Simulation summary

[hybrid DFT (HSE06)] X2-Y2SiO5: calculated minimum direct band gap = 6.51 eV [lab value: optical gap 6.69 eV (8 K)]
[DFT (r2SCAN)] CdZn3O4 (space group P3m1): m_e* = 0.17 m_e